Formula  Space group  System  Method  Remark  Result  experiment
BaTiP2S8  P-3  +3% biaxial strain in the (0001) plane  r2SCAN  -  minimum optical phonon frequency ω_min at the Γ point (imaginary modes negative) 46.44 cm⁻¹  -
kotulskite (palladium monotelluride)  P63/mmc, #194  biaxially strained by -1.2% in the (10-10) plane  LDA  -  electronic density of states near the Fermi level (within about 0.2 eV) 0.498 states/eV per atom; Fermi velocity averaged over the Fermi surface 5.940 10⁵ m/s; energy relative to the unstrained structure 2.441 meV/atom; mean in-plane stress σ_∥ (positive = tensile) -1.615 GPa  -
solid hydrogen peroxide (HO)  P41212, #92  pressurized to 2 GPa  rVV10  -  minimum optical phonon frequency ω_min at the Γ point (imaginary modes negative) 110.8 cm⁻¹  -
ordered Mg0.8Cd0.2O  I4/m, #87  -  WC  -  electron effective mass 0.29 m_0  -
Ca2NiPtIn4 intermetallic  Amm2, #38  -  r2SCAN  -  minimum optical phonon frequency ω_min at the Γ point (imaginary modes negative) 74.00 cm⁻¹  -
Ta2CrMn2Fe intermetallic  C2/m, #12  -  PBEsol  -  speed of sound (longitudinal, polycrystalline) 5.475 km s⁻¹; shear sound speed (polycrystalline) 2.729 km s⁻¹; elastic Debye temperature θ_D 389.4 K  -
gahnite (zinc aluminate)  -  -  SCAN+rVV10  -  atomic volume 9 Å³ per atom  volume = 9.46 Å³/atom (diffraction)
copper hafnium sulfide (Cu2HfS3)  P21/m, #11  -  PET-OMat-S (machine-learned potential)  -  incompressibility 61 GPa  -
MgZn3S2Se2  R-3m, #166  -  PBEsol  -  atomic volume 17 Å³ per atom  -
Ba2RuRhSn2  P-4m2  -  PBEsol  -  heat of formation -0.5 eV atom⁻¹  -
ordered HfS1.5Se0.5  Pm, #6  -  rev-vdW-DF2  -  atomic volume 23 Å³ per atom  -
Ba3P2Se8  R-3m  -  r2SCAN+D3(BJ)-ATM  -  electron effective mass 0.25 m_0  -
Zr4Ge2CN  P-3m1, #164  lattice parameters set to Zr4Sn2CN values  HSE06  -  electronic density of states near the Fermi level (within about 0.2 eV) 0.319 states/eV per atom  -
TiGeO4  I-4m2, #119  -  LDA  doubtful: it includes the strain energy of another functional's geometry  energy of mixing ΔE_mix (reference states: TiO2 and GeO2, both in space group I41/amd) 11.55 meV/atom  -
Ta2Se  P4/nmm  +1.6% uniaxial strain along [100]  optB88-vdW  -  atomic volume 20 Å³ per atom  unstrained Ta2Se (P4/nmm): volume = 18.67 Å³/atom (diffraction)
TiZrCGe  P-6m2, #187  -  r2SCAN+SOC  -  heat of formation -0.9 eV atom⁻¹  -
TiPS  P4/nmm, #129  -  MACE-MPA-0 (machine-learned potential)  -  heat of formation -1.0 eV atom⁻¹  -
strontium iridium gallium silicide (Sr2Ir2GaSi)  P4mm, #99  -  r2SCAN-L  -  electronic density of states near the Fermi level (within about 0.4 eV) 0.483 states/eV per atom  -
Ta2Ti3Mn  R-3m  -  PBEsol  -  electronic density of states near the Fermi level (within about 0.2 eV) 0.843 states/eV per atom; G_H 69.84 GPa; E_Hill 184.6 GPa; elastic modulus C11 259.4 GPa; elastic modulus C12 103.4 GPa; elastic modulus C13 135.8 GPa  -
wurtzite zinc sulfide  -  -  vdW-DF3-opt2  -  atomic volume 20 Å³ per atom  volume = 19.81 Å³/atom (diffraction)
Sc6CuAuIn4 intermetallic  I4/mmm, #139  biaxially strained by +1.5% in the (001) plane  MACE-MPA-0 (machine-learned potential)  -  atomic volume 22 Å³ per atom  -
sodium scandium silver chloride (NaScAg2Cl6)  R3, #146  -  PBEsol  -  minimum optical phonon frequency ω_min at the Γ point (imaginary modes negative) 36.58 cm⁻¹; average electronic part of the relative permittivity 3.892; n_avg (long-wavelength limit, mean over directions) 1.973; birefringence Δn (n_e − n_o) -0.033  -
strontium nickel bromide (SrNiBr6)  R-3m, #166  -  HSE06  doubtful: it relaxed to a cell whose proportions differ from the given one's by over 8%  theoretical energy gap 1.0 eV  -
MgZr3N  Pm-3m  -  MACE-MPA-0 (machine-learned potential)  -  heat of formation -0.7 eV atom⁻¹  -
CdSiN2  I-42d  +2.4% biaxial strain in the (001) plane, other dimensions held  PBEsol  -  energy relative to the unstrained structure 16.55 meV/atom; mean in-plane stress σ_∥ (positive = tensile) 9.056 GPa  -
hafnium tin oxide (Hf3SnO8)  I-42m, #121  (001) plane strained biaxially by +3.6%, remaining dimensions unchanged  r2SCAN  -  minimum optical phonon frequency ω_min at the Γ point (imaginary modes negative) 29.39 cm⁻¹; average electronic part of the relative permittivity 4.755; n_avg (long-wavelength limit, mean over directions) 2.180; birefringence Δn (n_e − n_o) -0.141  -
vanadium niobium tungsten carbide (VNbWC3)  I4mm, #107  +1.5% uniaxial strain parallel to [100]  r2SCAN  -  atomic volume 10 Å³ per atom  -
B4CO4  I-4, #82  -  SCAN  -  electron effective mass 0.54 m_0  -
calcium platinum gallium silicide (CaPt2GaSi)  I4mm, #107  -  LAK  -  atomic volume 19 Å³ per atom  -
Be3CdSe2Te2  R3m, #160  -  HSE06  -  electron effective mass 0.22 m_0  -
Y5Zn intermetallic  P4/mmm, #123  -  r2SCAN  -  ρ × λ parallel to the c axis 23.82 10⁻¹⁶ Ω m²  -
Li7O2I3  I4/mmm, #139  -  r2SCAN  -  atomic volume 17 Å³ per atom  -